## GeSnSTe [P4/mmm], at 2 GPa
GGA-PBEsol results
mean atomic volume: 24 Å^3/atom

## cesium niobate (CsNbO₃) [P4mm]
SCAN+rVV10 results
mean atomic volume: 18 Å^3/atom
observed: CsNbO3 (P21/c): volume = 18.67 Å³/atom (diffraction)

## infinite-layer NiYO₂ [P4/mmm]
mBEEF results
remark: doubtful
mean atomic volume: 12 Å^3/atom

## Sn₂CuAu₂Ni₃ [Pm]
r²SCAN results
mean atomic volume: 15 Å^3/atom

## NiAg2CuIn2 [P3m1], -4.5% biaxial strain in the (0001) plane
GGA-PBEsol results
mean atomic volume: 15 Å^3/atom

## PtMo₅Nb₆ [Immm]
r²SCAN results
mean atomic volume: 17 Å^3/atom

## WSSe [R3m]
rev-vdW-DF2 results
mean atomic volume: 19 Å^3/atom

## Hf₄N₂AsS [P6̄m2]
MS-PBEl results
mean atomic volume: 15 Å^3/atom

## Cu₇Co₂ [P3̄1m]
MACE-MPA-0 (machine-learned potential) results
mean atomic volume: 12 Å^3/atom

## La4Ti3O12 [R-3]
PET-OMat-S+D3(BJ) (machine-learned potential) results
mean atomic volume: 12 Å^3/atom
observed: volume = 12.33 Å³/atom (diffraction)

## Rh₃Mn₂In [P4/mmm], ε_[001] = -0.8%, uniaxial
LAK results
mean atomic volume: 16 Å^3/atom

## ZnAs₂Te [R3m], (0001) in-plane biaxial strain of -0.5%
rev-vdW-DF2 results
mean atomic volume: 25 Å^3/atom

## C₁₂H₁₂S₄ [P2₁/c], at 3 GPa
HSE06+D3(BJ) results
mean atomic volume: 9 Å^3/atom
observed: C12H12S4 (P21/c) at ambient pressure: volume = 10.66 Å³/atom (296 K, diffraction)

## CuNiSr₂As₂ [P6̄m2]
GGA-PBEsol results
mean atomic volume: 21 Å^3/atom

## LiNbO3-type zinc metatitanate, ε_[0001] = +2.4%, uniaxial
GGA-PBEsol results
mean atomic volume: 10 Å^3/atom

## BaCa2GaO4F [I4/mcm], -3% biaxial strain in the (001) plane
PET-OMat-S (machine-learned potential) results
mean atomic volume: 14 Å^3/atom

## PdMn [P4/mmm]
HSE results
remark: doubtful: it relaxed to a cell whose proportions differ from the given one's by over 8%
mean atomic volume: 15 Å^3/atom
observed: volume = 14.84 Å³/atom (diffraction)

## Ce₃CaSe₄ [Cmmm]
r²SCAN results
remark: doubtful
mean atomic volume: 27 Å^3/atom

## hafnium oxide (HfO₂) [Pca2₁]
r²SCAN results
mean atomic volume: 11 Å^3/atom
observed: HfO2 (P21/c): volume = 11.53 Å³/atom (diffraction)

## MgPb₂Se₃ [Immm]
HSE results
mean atomic volume: 26 Å^3/atom

## CoPdNi4 [C2/m], +3% uniaxial strain along [100]
PET-OMat-S (machine-learned potential) results
mean atomic volume: 12 Å^3/atom

## ZnPt₅Co₄ [P4/mmm]
GGA-PBEsol results
mean atomic volume: 13 Å^3/atom

## TaMoRh8 [Cmmm], +2% biaxial strain in the (001) plane
HSE results
mean atomic volume: 14 Å^3/atom

## Sn₃Te₄ [R3̄m]
r2SCAN+rVV10 results
mean atomic volume: 33 Å^3/atom